Simulation summary

Q: What does hybrid DFT (HSE06) give for CaRuCuSi₂ (I-4m2)?
A: The lowest optical phonon at the zone centre (negative if imaginary) is 158.1 cm⁻¹.

Task: estimate the DFT (r2SCAN) result for HgPb₂Cl₄ (C2/m) (remark: without LO-TO splitting).
Answer: highest zone-center phonon frequency 195 cm-1

Task: estimate the PET-MAD-S 1.6+D3(BJ) (machine-learned potential) result for ordered AlP₀.₂₅As₀.₇₅ (P-4m2) (ε_biax = +1% in the (001) plane).
Answer: mean lattice thermal conductivity at 300 K 57.87 W/(m K), lattice thermal conductivity across the c axis at 300 K 63.90 W/(m K), lattice thermal conductivity along the c axis at 300 K 45.81 W/(m K) and mean lattice thermal conductivity at 300 K with a single isotope of each element 57.87 W/(m K)

Q: What does DFT (r2SCAN) give for V₂CN (P-6m2) (remark: without LO-TO splitting)?
A: The highest zone-center phonon frequency is 705 cm-1.

Task: estimate the PBEsol+DMFT result for MnPtCu₂ (I4/mmm) (uniaxial strain ∥ [110]: +4.5%).
Answer: largest lasting moment of a d shell in the paramagnet 3.877 μB and largest instantaneous moment of a d shell 3.977 μB

Task: estimate the DFT (LDA) result for SnGe₂ (I4₁/amd).
Answer: density of states within about 0.2 eV of the Fermi level 0.092 states/eV per atom

Task: estimate the PBEsol on HSE06 bands + spin-orbit coupling result for TeSe₂ (C2) (at 2 GPa).
Answer: electron mobility at 300 K (mean over directions) 1997 cm²/(V s) and hole mobility at 300 K (mean over directions) 571.7 cm²/(V s)

Task: estimate the hybrid DFT (HSE06) result for Ta₂VPt (P4/mmm).
Answer: formation energy -0.43 eV/atom

Q: What does r2SCAN+SOC give for SrAu₂MgGe (Imm2)?
A: The volume is 22.0 Å³/atom.

Task: estimate the DFT-PBEsol result for LaYO4 (Cm).
Answer: lowest optical phonon at the zone centre (negative if imaginary) 118.2 cm⁻¹, mean electronic relative permittivity 4.427, mean lattice thermal conductivity at 300 K 8.087 W/(m K), mean lattice thermal conductivity at 300 K with a single isotope of each element 8.089 W/(m K) and long-wavelength refractive index (mean over directions) 2.104

Task: estimate the DFT (r2SCAN) result for RbNaTeCl₆ (P312) (-3.6% axial strain along [1-100] at fixed cross-section).
Answer: mean distance to the nearest neighbour 2.652 Å, shortest distance from Na to its first shell of neighbours 2.748 Å and longest distance from Na to its first shell of neighbours 2.750 Å

Task: estimate the SCAN+rVV10 result for potassium silanide (P2₁/m).
Answer: hole mass (harmonic mean over directions) 1.401 m_e

Q: What does DD-RSH-CAM give for CaMgO2 (Pmmn)?
A: The calculated smallest direct gap is 7.588 eV.

Q: What does DFT (r2SCAN) give for A15 trichromium silicide (ε_biax = -2.4% in the (001) plane)?
A: The volume is 10.8 Å³/atom.
As measured, unstrained Cr3Si (Pm-3n) has a volume of 11.81 Å³/atom (diffraction).

Task: estimate the HSE06+D3 result for BSeCl (Amm2) (uniaxial strain ∥ [010]: -1%).
Answer: calculated smallest direct gap 2.897 eV, energy relative to the unstrained cell 0.142 meV/atom and uniaxial stress, positive in tension -0.113 GPa

Task: estimate the PET-OMAD-S (machine-learned potential) result for Ag₂HgSnS₂Se₂ (Fmm2) (ε_biax = -2.4% in the (001) plane).
Answer: energy relative to the unstrained cell 3.993 meV/atom and mean in-plane stress, positive in tension -1.040 GPa

Q: What does hybrid DFT (HSE06) give for M-type lutetium tantalate (C2/c)?
A: The calculated smallest direct gap is 5.896 eV.

Task: estimate the DFT (LDA) result for A15 Cr₃Ge ((001) biaxial strain, ε_∥ = -3%, ε_⊥ = 0).
Answer: calculated band gap 0.00 eV
In the lab, unstrained Cr3Ge (A15, Pm-3n) shows a band gap of 0 eV (a metal, no gap).

Task: estimate the DFT (r2SCAN) result for KRbAuBr₃Cl (Pm).
Answer: volume 34.7 Å³/atom

Q: What does DFT (LDA) give for chalcopyrite zinc germanium arsenide (I-42d) (ε_biax = +1.2% in the (110) plane) (remark: doubtful: the gap is so narrow that the bands may be crossed or inverted)?
A: The calculated smallest direct gap is 0.092 eV.
Experimentally, unstrained ZnGeAs2 (I-42d) has a band gap of 1.15 eV.

Q: What does DFT (r2SCAN) give for rutile ruthenium dioxide?
A: The resistivity times mean free path, ρλ (along c) is 15.07 10⁻¹⁶ Ω m².

Q: What does hybrid DFT (HSE06) give for Ca₂Pd₃Cu (R-3m)?
A: The calculated band gap is 0.00 eV.

Task: estimate the TM result for TeO3 (P6322).
Answer: volume 11.0 Å³/atom
In experiments on TeO3 (R-3c), the volume is 11.27 Å³/atom (diffraction).

Task: estimate the rev-vdW-DF2 result for 1T-hafnium disulfide (P-3m1) (uniaxial strain ∥ [11-20]: +0.75%).
Answer: calculated band gap 0.98 eV
As measured, unstrained HfS2 (P-3m1) has a band gap of 1.96 eV (indirect).